Computed values

Formula; Space group; System; Functional; Remark; Result; expt.
Y2MoO6; #121; -; DFT (PBEsol); -; formation enthalpy -2.95 eV/atom; -
CaPt3ZnAl; #10; -; HSE06 hybrid DFT; -; compression modulus 131 GPa; -
ZrAl2Ga; #139; -; DFT (PBEsol); -; formation enthalpy -0.52 eV/atom; -
In4Al3P6Sb; Cm; +4.5% shear strain between [001] and [010]; PET-OMAD-S (machine-learned potential); without LO-TO splitting; maximum zone-center phonon frequency (no LO-TO splitting) 422 cm⁻¹; -
YVS4; #2; at a pressure of 1 GPa; DFT-LDA; -; calculated electronic band gap 1.02 eV; -
ScNbO4 (scandium niobate); #216; cell parameters taken from AlNbO4; HSE06 hybrid DFT; -; lowest optical-branch frequency at the BZ center (negative for an imaginary mode) -268.7 cm⁻¹; -
AgSbTe; #15; -; PET-OMat-S (machine-learned potential); -; V/N 29.6 Å^3/atom; -
Pd6AgAu3Sb2; #8; -; DFT-LDA; -; electronic DOS in a window of about ±0.4 eV centered on the Fermi energy 0.419 states/eV per atom; -
ordered PbSe0.5Te0.5; #25; +2.4% [010] uniaxial strain, lateral dimensions fixed; DFT-LDA; -; "E(ε) − E(0) 6.632 meV per atom; uniaxial stress (+ tensile, − compressive) 2.824 GPa"; -
MgRh3B; #221; -; MACE-MPA-0 (machine-learned potential); -; compression modulus 170 GPa; -
Ti2NbPd; #225; -; HSE06 hybrid DFT; -; V/N 15.9 Å^3/atom; -
V3Pt5; #38; -; DFT (PBEsol); -; V/N 14.1 Å^3/atom; -
Li2SrPbSb2; #164; -; SevenNet-l3i5 (machine-learned potential); -; compression modulus 29 GPa; -
CsLiPbF6; P312; -; DFT (PBEsol); -; compression modulus 23 GPa; -
In4AlP2Sb3; #160; -; HSE06 hybrid DFT; -; V/N 29.9 Å^3/atom; -
SrZnSb; #12; -; DFT-LDA; -; average electron effective mass 0.32 m_e; -
LaPdGeN; #129; -; DFT (PBEsol); -; formation enthalpy -1.00 eV/atom; -
In2Ni2Te; #187; -; DFT (PBEsol); -; formation enthalpy 0.02 eV/atom; -
AgGaSn2; #123; -; optPBE-vdW; -; compression modulus 45 GPa; -
Cs2Rb2Mg3CdP4; Fmm2; -; DD-r²SCANH; -; calculated electronic band gap 2.37 eV; -
Mg2Y3Sn; #164; -; DFT (PBEsol); -; compression modulus 54 GPa; -
BaSrCd4Ag2Zn2; #38; -; DFT (PBEsol); -; formation enthalpy -0.22 eV/atom; -
rock-salt sodium bromide; -; -; r2SCAN meta-GGA; -; V/N 25.9 Å^3/atom; volume 26.64 Å³/atom (diffraction)
SrMg2Sn2; #139; -; TM; -; electronic DOS in a window of about ±0.2 eV centered on the Fermi energy 0.385 states/eV per atom; -
Ga2LuAlS6; #146; -; HSE06 hybrid DFT; -; formation enthalpy -1.08 eV/atom; -
ordered In0.8Ga0.2P; #44; -; r2SCAN meta-GGA; -; average electron effective mass 0.09 m_e; -
ordered SrBr0.75Cl1.25; #6; sheared by +1.8% between the [100] and [010] axes; r2SCAN meta-GGA; without LO-TO splitting; maximum zone-center phonon frequency (no LO-TO splitting) 203 cm⁻¹; -
Ta3W5; #119; -; PET-OMAD-S (machine-learned potential); -; compression modulus 249 GPa; -
IrPdCuAl; #216; uniaxially strained by +1% along [110]; MACE-MPA-0 (machine-learned potential); -; "E(ε) − E(0) 0.739 meV per atom; uniaxial stress (+ tensile, − compressive) 1.760 GPa"; -
Zr8Ni3Ge; #89; -; r2SCAN meta-GGA; -; electronic DOS in a window of about ±0.4 eV centered on the Fermi energy 1.162 states/eV per atom; -
InGaN2; P3m1; at 6 GPa; r2SCAN meta-GGA; -; V/N 13.0 Å^3/atom; -
Zn4SSe2Te; I-42m; -3% uniaxial strain along [001], other dimensions held; r2SCAN meta-GGA; -; calculated E_g (direct) 1.943 eV; -